DFT results

crystal, space group, system, functional, remark, result, experimental value
gamma-MoC, P-6m2, -, PBE, -, lowest optical phonon frequency at Γ (imaginary shown as negative) 525.8 cm^-1, -
trigonal Ag2Ga3, #164, -, SCAN, -, computed band gap E_g 0.00 eV, -
aluminum arsenide, -, "-2.25% biaxial strain in the (001) plane, other dimensions held", GW (G0W0@PBE), -, computed band gap E_g 1.88 eV, unstrained AlAs (F-43m): band gap 2.16 eV (298 K)
tetragonal TiMo2Al, #123, -, PET-OMAD-S (machine-learned potential), -, shear modulus (VRH average) 61.42 GPa; modulus of elasticity (Hill average) 162.8 GPa; C11 211.9 GPa; C12 143.5 GPa; C13 92.41 GPa; C33 321.8 GPa, -
α-bismuth, -, at 1 GPa, PBE, -, mean atomic volume 35.5 A^3/atom, Bi (R-3m) at ambient pressure: volume 35.39 Å³/atom (diffraction)
epsilon-iron monosilicide, #198, -, PBE, -, mean atomic volume 11.0 A^3/atom, -
cubic magnesium sulfide, #216, -, PBEsol, -, Hill-averaged Poisson ratio 0.359; longitudinal acoustic velocity (polycrystalline average) 6.313 km/s; polycrystalline transverse sound velocity 2.962 km/s; elastic Debye temperature θ_D 351.5 K, -
cubic scandium dihydride, #225, on the lattice of LuH2, PBE, without LO-TO splitting, highest Γ-point phonon frequency 1024 cm^-1, -